Calculated properties

We ran DFT (PBEsol) on a Zr-on-Mo substitution in Cr3Si-type Mo3Sn (site fraction 1/24) and found that its substitution energy is -0.8 eV. When a Bi-on-Ba substitution (site 2 of 2) in 9R-BaO3Ru (site fraction 1/6) is calculated with DFT (PBEsol), the substitution energy is 4.7 eV. We ran SevenNet-0 (machine-learned potential) on Zr3NbBi (C2/m) (remark: doubtful: it relaxed to a cell whose proportions differ from the given one's by over 8%) and found that its mean atomic volume is 23 Å3/atom. We ran DFT (PBEsol) on a neutral Cd-on-Hg antisite (next to 3 S and 1 Te) in CdHgSTe (R3m) (32-atom cell, from the pure elements) and found that its E_f is -0.7 eV. When a neutral vacant Au site (site 3 of 3) in Au5Hf3 (P4/mmm) (calculated in a cell of 32 atoms) is calculated with r2SCAN+SOC, the D(E) averaged from about 0.4 eV below to about 0.4 eV above E_F is 0.494 states/eV per atom. When CaN4Si2Zn (I-4) is calculated with DFT (PBEsol), the low-frequency dielectric constant is 12. We ran HISS on a Ba-on-Cs substitution in CoCs2FS2 (P-3m1) (site fraction 1/8) (remark: doubtful) and found that its computed largest spacing between adjacent energy levels near the Fermi level is 2.182 eV. We ran r2SCAN meta-GGA on Ag5Au3Hf2 (Amm2) and found that its D(E) averaged from about 0.4 eV below to about 0.4 eV above E_F is 0.481 states/eV per atom and its enthalpy of mixing ΔH_mix from the I4/mmm end members HfAu4 and HfAg4 is -5.783 meV per atom. We ran MS1 on a neutral Ga vacancy (12-fold site) in AgGa4Al3 (P-1) (32-atom cell, from the pure elements) (remark: doubtful: it includes the strain energy of another functional's geometry) and found that its E_f is 0.3 eV. We ran r2SCAN meta-GGA on a neutral Cu antisite on the Al site in AlCu2Pt2 (R-3m) (calculated in a cell of 35 atoms) and found that its mean radial displacement of the defect's first coordination shell (positive outward) is -0.014 Å and its maximum change in position of a host atom is 0.035 Å. We ran optB86b-vdW+U+SOC on a vanadium-on-Hf substitution in t-HfO2 (25% V-doped) and found that its total magnetic moment per cell is 1 μ_B, its maximum local spin moment is 0.966 μ_B and its maximum absolute m_orb over all atomic sites is 0.002 μ_B. When the (001) surface of BaPtAl2 (Cmcm) (11.0 Å film) is calculated with r2SCAN+SOC, the γ_surf is 1.0 J/m². When a N-on-O substitution (5-fold site) in AlFeLa2O6 (C2/m) (16.7% N-doped) is calculated with mBJ, the total magnetic moment per cell is 4 μ_B and the maximum local spin moment is 3.098 μ_B. When a Ru-on-Co substitution in AlCo2Si2 (P-3m1) (site fraction 1/12) is calculated with r2SCAN+rVV10, the substitution energy is 0.4 eV. When SbSc5Te4 (I4/m) is calculated with vdW-DF-cx (remark: doubtful: it includes the strain energy of another functional's geometry), the E_f is -1.2 eV/atom. We ran DFT (PBEsol) on a Hg-on-Cd substitution (next to 1 S and 3 Se) in Cd2Mg2S3Se (P3m1) (site fraction 1/8) and found that its substitution energy is 0.8 eV. When an In-on-Ge substitution in Al4CoGe2Sc2 (I4/mmm) (site fraction 1/8) is calculated with r2SCAN meta-GGA, the D(E) averaged from about 0.4 eV below to about 0.4 eV above E_F is 0.288 states/eV per atom. When the (001) surface of LaRuIn4 (Pmma) (22.2 Å film) is calculated with r2SCAN+SOC, the vacuum work function is 3.3 eV. When the (010) surface of V4Rh (C2/m) (4.1 Å film) is calculated with SevenNet-l3i5 (machine-learned potential), the γ_surf is 2.1 J/m². We ran PET-OMat-S (machine-learned potential) on Ge3Se3SnTe (Cm) and found that its mean atomic volume is 26 Å3/atom. When the CaSb(10-10) surface (P6_3/mmc) (16.4-Å-thick slab) is calculated with MS-PBEl (remark: doubtful: the cells may differ in a second way, such as a distortion that only some of them made, so their differences needn't come from the stated change), the γ_surf is 0.4 J/m². We ran HSE06+D3 on an isolated sheet of AsP5 (Cm) (layer number N = 1) and found that its computed smallest direct gap is 1.612 eV. We ran DFT (PBEsol) on a neutral vacant N site (next to 2 Hf and 4 Ti) in C2HfN2Ti3 (Pmmm) (calculated in a cell of 32 atoms) and found that its D(E) averaged from about 0.4 eV below to about 0.4 eV above E_F is 0.282 states/eV per atom. When the Mo4Ta2TiW2(100) surface (C2/m) (6.4-Å-thick slab) is calculated with BEEF-vdW (remark: doubtful: it includes the strain energy of another functional's geometry), the γ_surf is 3.3 J/m². We ran DFT-LDA on the Al(001) surface (P4_132) (5.2-Å-thick slab) (remark: doubtful: it includes the strain energy of another functional's geometry) and found that its γ_surf is 1.0 J/m². Measurements on Al (Fm-3m) find a mean surface energy of 1.08 J/m² (at the melting point). We ran MS0 on CoI2O6 (P21) and found that its computed largest spacing between adjacent energy levels near the Fermi level is 2.376 eV and its computed ε(lowest unoccupied) − ε(highest occupied) is 2.376 eV. When it is measured, the band gap is 3.7 eV (powder, optical absorption edge). When Cd substituting for Mg (next to 6 Ga and 6 Mg) in Mg2Ga (P-62m) (1 in 24) is calculated with r2SCAN meta-GGA, the substitution energy is 0.0 eV. When a Fe-on-Co substitution (next to 6 Al, 2 Co and 4 Ta) in Al3Co3Ta2 (P-4m2) (site fraction 1/12) is calculated with r2SCAN meta-GGA (remark: doubtful: it includes the strain energy of another functional's geometry), the substitution energy is 0.1 eV. We ran HSE06 hybrid DFT on Al4AsB2N2P3 (P1) and found that its E_f is -0.6 eV/atom. When a neutral Pt antisite on the Mg site in MgPt3 (Pm-3m) (calculated in a cell of 32 atoms) is calculated with HSE06 hybrid DFT, the D(E) averaged from about 0.4 eV below to about 0.4 eV above E_F is 0.657 states/eV per atom. We ran vdW-DF-C09 on a N-on-O substitution (site 2 of 5) in O2Si (Cmc2_1) (site fraction 1/16) (remark: doubtful: it includes the strain energy of another functional's geometry) and found that its substitution energy is 4.8 eV. When a Fe-on-Pd substitution in CoNi2Pd (P-6m2) (site fraction 1/9) is calculated with r2SCAN+rVV10, the D(E) averaged from about 0.4 eV below to about 0.4 eV above E_F is 1.001 states/eV per atom, the electron spin polarization in an energy window around E_F is -69.36 % and the maximum local spin moment is 3.364 μ_B.